DFT results

MACE-MPA-0 (machine-learned potential) gives Co2Zn2Ge (P-3m1) a V/N of 13.8 A^3/atom.
r²SCAN predicts that AlLaSeS (Pm) has a density ρ of 4.927 g/cc, an avg. NN distance r_NN of 2.589 Å, a unit cell dimension a of 5.930 Å, a b-axis lattice constant of 4.083 Å, a unit-cell edge length c of 8.225 Å and a ∠(a, c) of the conventional cell of 110.4 °.
r²SCAN predicts that AuSn2Bi3 (Cc) has a V/N of 37.3 A^3/atom.
HSE03 gives In5N2PAs2 (Cm) a calculated electronic band gap of 0.00 eV.
PET-OMat-S (machine-learned potential) gives Pd₄Nb (I4/m) a lowest optical phonon frequency at Γ (imaginary shown as negative) of 127.3 1/cm.
GGA-PBEsol gives PtPdS₂ (I4₁22) a V/N of 18.3 A^3/atom.
HSE06 gives Rh10SnPb (C2/m) a density of states within about 0.4 eV of the Fermi energy of 0.781 states/eV per atom, a highest Γ-point phonon frequency of the simulation cell of 223.9 1/cm and a Rh₅Sn–Rh₅Pb mixing energy (Cmmm endmembers as reference) of 1.920 meV/atom.
r²SCAN predicts that YGaAlN3 (P63mc) has an E_f of -1.11 eV per atom.
SevenNet-l3i5 (machine-learned potential) gives CsRb2ScP2O8 (P-3m1) a lowest optical phonon frequency at Γ (imaginary shown as negative) of 36.37 1/cm.
HSE06 gives Zn₂SnTl₂Te₄ (C2/m) a density ρ of 6.661 g/cc, an avg. NN distance r_NN of 2.897 Å, a unit cell dimension a of 16.61 Å, a b-axis lattice constant of 4.390 Å, a unit-cell edge length c of 8.450 Å and a ∠(a, c) of the conventional cell of 109.0 °.
PET-MAD-S 1.6+D3(BJ) (machine-learned potential) gives Cd₂PAt (I4̄2d) an E_f of -0.37 eV per atom.
HSE03 predicts that InAgRh₂ (P4/mmm) has a density of states within about 0.2 eV of the Fermi energy of 0.581 states/eV per atom and an average Fermi velocity of 5.611 10⁵ m/s.
GGA-PBEsol predicts that Ca₄BaTe₅ (C2/m) (-4.5% biaxial strain parallel to (001), zero out-of-plane strain) has a static dielectric constant ε_0 of 12.1.
MACE-MPA-0 (machine-learned potential) predicts that TiHfB₄ (Immm) (remark: without LO-TO splitting) has a maximum zone-center phonon frequency (no LO-TO splitting) of 794 1/cm.
r²SCAN+rVV10 gives FeHCl6 (C2/m) (at 2 GPa) a V/N of 19.1 A^3/atom.
r²SCAN predicts that Mn₂SrBa₂O₈ (R3̄m) (ε_biax = +1.5% in the (0001) plane) has a V/N of 15.4 A^3/atom.
M06-SX predicts that ZnCdMg₂O₄ (P4̄m2) has a calculated minimum direct energy gap of 3.185 eV.
rMS-RPBEl predicts that MgCdPt2In2 (P-4m2) (-2% biaxial strain in the (001) plane) has a density of states within about 0.2 eV of the Fermi energy of 0.404 states/eV per atom.
BEEF-vdW predicts that C₃IN (P2₁/m) (remark: without LO-TO splitting) has a maximum zone-center phonon frequency (no LO-TO splitting) of 2256 1/cm.
PET-OMat-S (machine-learned potential) predicts that Sn₃Si₆C (Imm2) has a lowest optical phonon frequency at Γ (imaginary shown as negative) of 56.50 1/cm.
r²SCAN gives Sn₂ScLiO₆ (R3) a static dielectric constant ε_0 of 13.7.
PET-OMat-S (machine-learned potential) gives Fe2CuAl3 (P4/mmm) (-0.75% uniaxial strain along [110]) (remark: without LO-TO splitting) a maximum zone-center phonon frequency (no LO-TO splitting) of 355 1/cm.
MS0 gives MgNi3Ag2 (P-3m1) a density of states within about 0.2 eV of the Fermi energy of 0.645 states/eV per atom.
r²SCAN gives Cu₂FeCa₃O₆ (C2/m) a calculated electronic band gap of 0.00 eV.
In experiments on MgTa2O6 (P42/mnm), the optical gap is 4.28 eV (at an unstated temperature, from the absorption edge in transmission, on a single crystal). DD-RSH-CAM gives trirutile magnesium tantalate a calculated electronic band gap of 5.52 eV.
GGA-PBEsol predicts that B2 PdMn (Pm3̄m) (ε_biax = +2% in the (110) plane) (remark: not the ground state) has a net magnetization of 2.20 μB/atom.
As measured, NaNO2 (Imm2) has a volume of 13.83 Å³/atom (diffraction). GGA-PBEsol predicts that NaNO2 (Amm2) has a V/N of 13.2 A^3/atom.
SevenNet-0 (machine-learned potential) predicts that Ba2PbF6 (Immm) has a V/N of 19.7 A^3/atom.
HSE06 predicts that ScLaO₂ (R3̄m) (P = 12 GPa) has a V/N of 17.7 A^3/atom.
MACE-MPA-0 (machine-learned potential) predicts that Al₃Co₄Ge (P4/mmm) (ε_biax = -3% in the (001) plane) has a V/N of 11.4 A^3/atom.
HISS+SOC gives Cd₃SrO₄ (Pm3̄m) (in the unit cell of SrCa₃O₄) a calculated electronic band gap of 1.68 eV.
N12 gives Cs4TeSeS4 (Cm) a conduction-band effective mass of 0.65 m0.